{"compound": "Na2LuAuCl6", "space_group": "P21/c", "method": "r2SCAN", "computed band-gap energy [eV]": 4.21}
{"compound": "BaPdSi3", "space_group": "#107", "method": "r2SCAN", "magnetic moment [μ_B/atom]": 0.00}
{"compound": "ferric niobate", "space_group": "#12", "method": "PBE", "formation energy from the elements [eV per atom]": -2.08}
{"compound": "Dy2O3", "space_group": "R-3c", "method": "r2SCAN", "mass density [g/cm3]": 8.54, "E_hull (compound itself excluded from the hull) [meV per atom]": 49, "experiment": "Dy2O3 (cubic, Ia-3): density = 8.17 g/cm³ (theoretical density)"}
{"compound": "K2P4O11", "space_group": "#1", "method": "r2SCAN", "mass density [g/cm3]": 2.34, "cohesive energy [eV per atom]": 5.03}
{"compound": "zinc-blende cadmium(II) telluride", "method": "AFQMC on the volume (with the RPA's size correction and r²SCAN's curve)", "V0 (AFQMC) [Å³ per atom]": 34.37, "AFQMC bulk modulus [GPa]": 46, "experiment": "volume = 34.01 Å³/atom (diffraction), bulk modulus = 42.4 GPa (zincblende)"}
{"compound": "rubidium metazirconate", "space_group": "#36", "system": "gap: G0W0, wavelength: 589, thickness: 500", "method": "r²SCAN with independent particles and G0W0's gap, at long wavelengths", "zero-frequency IPA refractive index n(0)": 1.72, "IPA birefringence Δn(0) in the static limit": 0.053}
{"compound": "MnOsF6", "space_group": "#2", "method": "r2SCAN", "computed band-gap energy [eV]": 0.36}
{"compound": "lutetium orthoaluminate", "space_group": "#167", "method": "HSE06", "computed band-gap energy [eV]": 6.96}
{"compound": "K3AlP2", "space_group": "#72", "method": "r2SCAN", "mass density [g/cm3]": 1.98, "E_hull (compound itself excluded from the hull) [meV per atom]": -32, "cohesive energy [eV per atom]": 2.79}
{"compound": "zinc manganese oxide", "space_group": "#88", "method": "r2SCAN", "largest local moment [μ_B]": 3.23, "Js [T]": 0.00, "FM stabilisation energy against the most favourable competing order [meV per magnetic atom]": -36}
{"compound": "Sr2MgMn2P2O2", "space_group": "#119", "method": "r2SCAN", "mass density [g/cm3]": 4.28, "E_hull (compound itself excluded from the hull) [meV per atom]": 195, "cohesive energy [eV per atom]": 4.38, "D(EF) [per eV per atom]": 0.16}
{"compound": "Mn2MoGa", "space_group": "Fm-3m", "method": "PBEsol", "average volume per atom [Å³ per atom]": 12.3}
{"compound": "Cu2HgSCl2", "space_group": "#12", "method": "r²SCAN+rVV10", "average volume per atom [Å³ per atom]": 20.9}
{"compound": "KV4C2O3", "space_group": "#194", "method": "r2SCAN", "mass density [g/cm3]": 5.20, "cohesive energy [eV per atom]": 5.82, "D(EF) [per eV per atom]": 0.274}
{"compound": "lithium metaaluminate", "space_group": "#122", "system": "compare: structure", "method": "BEEF-vdW against the same structure", "energy above the lower-energy structure in the trial report (BEEF-vdW) [meV per atom]": -22}
{"compound": "CsFeO2", "space_group": "#64", "system": "transition: Néel", "method": "r²SCAN linear response, mean field", "molecular-field Néel point from a linear-response calculation [K]": 1348}
{"compound": "GeAs2O4F2", "space_group": "#15", "method": "PBE", "average volume per atom [Å³ per atom]": 19.7}
{"compound": "FeCoSi", "space_group": "#62", "method": "PBE", "mass density [g/cm3]": 7.20, "E_hull (compound itself excluded from the hull) [meV per atom]": 71, "cohesive energy [eV per atom]": 5.20, "D(EF) [per eV per atom]": 1.04}
{"compound": "CaY2Ni3Sb3", "space_group": "#44", "method": "PBE", "magnetic moment [μ_B/atom]": 0.00}
{"compound": "dialuminium titanium pentaoxide", "space_group": "#9", "method": "r²SCAN+rVV10", "formation energy from the elements [eV per atom]": -3.35, "experiment": "Al2TiO5 (Cmcm): formation enthalpy = -2625.5 kJ/mol (298 K)"}
{"compound": "iron(III) phosphate", "space_group": "#20", "method": "a study of an altermagnet's splitting in HSE06 (with r²SCAN+U's k-mesh correction)", "average altermagnetic splitting ⟨ΔE⟩ from HSE06 [eV]": 0.040}
{"compound": "MgAl3TiN5", "space_group": "P3m1", "method": "HSE06", "computed minimum direct energy gap [eV]": 2.91, "mass density [g/cm3]": 3.51}
{"compound": "BaReO3Cl3", "space_group": "#7", "method": "r²SCAN+rVV10", "formation energy from the elements [eV per atom]": -2.01}